DFT results

Ag2ZnGeTe2Se2 in P1, #1 | vdW-DF-C09 | theoretical lowest direct bandgap: 0.405 eV
MgZnO2 in I41/amd, -2.4% uniaxial strain along [001], other dimensions held | HSE06 | theoretical lowest direct bandgap: 5.125 eV [experiment: MgZnO2 (alloy, P63mc): band gap 4.5 eV (film)]
MgZn4S3Te2 in Imm2, #44, +1% axial strain in the [100] direction | RS-DDH | theoretical lowest direct bandgap: 2.309 eV
Cd3SSe2 in P3m1, #156 | LAK | theoretical lowest direct bandgap: 1.434 eV